tetragonal LiNaAl2S4 (#82) by DFT (r2SCAN) → theoretical band gap 4.25 eV
monoclinic Mg2Zn2CdS2Te3 (#8) by hybrid DFT (HSE06) → theoretical band gap 1.89 eV
cubic Nb2CrCu (#225) by r²SCAN+rVV10 → theoretical band gap 0.00 eV
tetragonal Pt2Pd3 (#139), +1.5% biaxial strain in (110), no Poisson relaxation by hybrid DFT (HSE06) → theoretical band gap 0.00 eV
1T-HfS2 (P-3m1) by r²SCAN+rVV10 → theoretical band gap 1.35 eV; vs experiment: band gap 1.96 eV (1T octahedral layered)
trigonal Sr2CaO3 (#164), (0001) in-plane biaxial strain of -0.5% by DFT (r2SCAN) → theoretical band gap 3.81 eV
orthorhombic NbPd2 (#71), P = 6 GPa by hybrid DFT (HSE06) → theoretical band gap 0.00 eV
tetragonal Ag2InGaTe4 (#82), P = 8 GPa by GW (G0W0 from HSE06) → theoretical band gap 1.79 eV; vs experiment: AgGa0.5In0.5Te2 (alloy, I-42d): band gap 1.16 eV (film, 295 K, optical absorption edge)
LiTiPdGa (F-43m) by hybrid DFT (HSE06) → theoretical band gap 1.14 eV
monoclinic RbKTl2Au4Te4 (#12) by optB88-vdW → theoretical band gap 0.00 eV
rhombohedral KInC2O6 (#148), (0001) in-plane biaxial strain of +1.6% by HISS → theoretical band gap 6.56 eV
rhombohedral Ti2Se3 (#167), (0001) in-plane biaxial strain of +0.5% by hybrid DFT (HSE06) (remark: doubtful) → theoretical band gap 0.92 eV